1. Fe₂PBr (R-3m): WC theoretical band-gap energy 0.00 eV
2. In4Al2B2Sb3As5 (Amm2), +2.25% shear strain between [100] and [010]: DFT-LDA theoretical band-gap energy 0.00 eV
3. Nb₅C₂N₃ (R-3m), +2.4% biaxial strain in the (0001) plane, other dimensions held: DFT (PBEsol) theoretical band-gap energy 0.00 eV
4. LiNbO3 (Pm-3m): GW (G₀W₀@LDA) theoretical band-gap energy 2.78 eV; vs lab value: LiNbO3 (R3c): optical gap = 3.8 eV (optical absorption)
5. titanium oxide (TiO₂) (P4₂/nmc), on the lattice of HfO2: HSE06 hybrid DFT theoretical band-gap energy 3.22 eV; vs lab value: unstrained TiO2 (phase not stated): band gap = 3.2 eV
6. ZrSi₃O₈ (C2): HSE06@PBE theoretical band-gap energy 6.97 eV
7. scandium indium aluminum nitride (ScInAlN₃) (P3m1), -2.25% biaxial strain in the (10-10) plane, other dimensions held: DFT-LDA theoretical band-gap energy 1.54 eV
8. GeSc₂S₂Te₂, atomically thin sheet, +2% biaxial strain in its plane: HSE06 hybrid DFT theoretical band-gap energy 0.00 eV
9. intermetallic Fe₆PtCo (P4/mmm), +1.5% biaxial strain in the (110) plane: MS2 theoretical band-gap energy 0.00 eV
10. Cs6ZnSnS6 (Cm): r2SCAN meta-GGA theoretical band-gap energy 2.40 eV
11. ordered W₀.₅Mo₀.₅Se₂, atomically thin sheet, -1.2% biaxial strain in its plane: HSE06@PBE (remark: doubtful: the step to a band edge, which was taken from another method's bands, may not hold here) theoretical band-gap energy 2.04 eV
12. Sc₂Ge₂Te₅ (P-3m1), +1.6% biaxial strain in the (10-10) plane: rev-vdW-DF2 theoretical band-gap energy 0.64 eV
13. NaH6TeO6F (R3), -2.4% uniaxial strain along [0001], other dimensions held: HSE06@PBE theoretical band-gap energy 5.54 eV
14. aluminum chloride (AlCl₃), atomically thin sheet, -2% biaxial strain in its plane: DFT (PBEsol) theoretical band-gap energy 5.53 eV
15. Pb2HfNbO6 (P4/mmm), -3% uniaxial strain along [100], other dimensions held: DFT-LDA theoretical band-gap energy 0.00 eV
16. lutetium niobium oxide (Lu₃NbO₇) (Cmcm): HSE06@PBE theoretical band-gap energy 4.83 eV; vs lab value: Lu3NbO7 (alloy, Fm-3m): band gap = 3.8 eV (absorption edge in optical transmission)
17. HfNi2Sb (P63/mmc), +3% biaxial strain in the (11-20) plane, other dimensions held: DFT (PBE) theoretical band-gap energy 0.00 eV
18. 2H-Ge, +2.4% shear strain between [11-20] and [0001]: AM05 theoretical band-gap energy 0.00 eV
19. Mg2ZnO3 (P-3m1), +1.6% uniaxial strain along [0001]: HSE06@PBE theoretical band-gap energy 4.87 eV
20. Sn₂HfSiO₈ (Cmm2), on the lattice of Sn2GeSiO8: revTPSS theoretical band-gap energy 2.91 eV
21. intermetallic LiPt₂Sn (P6₃/mmc), +1.5% biaxial strain in the (0001) plane: SCAN theoretical band-gap energy 0.00 eV
22. TiSi₅C₆ (P3m1), -1% uniaxial strain along [11-20]: DFT (PBEsol) theoretical band-gap energy 0.79 eV
23. WSSe (R3m): HSE06@PBE theoretical band-gap energy 1.27 eV; vs lab value: WSSe (R3m): optical gap = 1.84 eV (film, 1 layer, photoluminescence band centre)
24. ordered SnS₀.₁₂₅Te₀.₈₇₅ (Pmmm), -3% biaxial strain in the (100) plane: DFT (PBE) theoretical band-gap energy 0.00 eV
25. griceite (LiF): DFT-LDA theoretical band-gap energy 9.15 eV; vs lab value: band gap = 14.0 eV (rock-salt, approximate)
26. TlCl (Pm-3m): DFT (PBEsol) theoretical band-gap energy 1.72 eV; vs lab value: band gap = 3.2 eV (cubic)
27. AuNiPdSn (P3m1): r2SCAN meta-GGA theoretical band-gap energy 0.00 eV
28. rubidium platinum fluoride (Rb₂PtF₆) (P-3m1), +2.25% shear strain between [11-20] and [1-100]: PBE0@PBE theoretical band-gap energy 5.50 eV
29. beryllium tantalum vanadium carbide (Be₂TaVC₂) (P-6m2), +0.75% biaxial strain in the (10-10) plane: DFT (PBE) theoretical band-gap energy 0.00 eV
30. SnGe2Si3N8 (Pm), -2% uniaxial strain along [010]: DFT (PBE) theoretical band-gap energy 2.29 eV
31. intermetallic FeCd₁₃ (C2/m), +3% uniaxial strain along [010], other dimensions held: DFT (PBEsol) theoretical band-gap energy 0.00 eV
32. wurtzite ZnSe (P6₃mc): GLLB-SC theoretical band-gap energy 2.12 eV; vs lab value: band gap = 2.8 eV (wurtzite)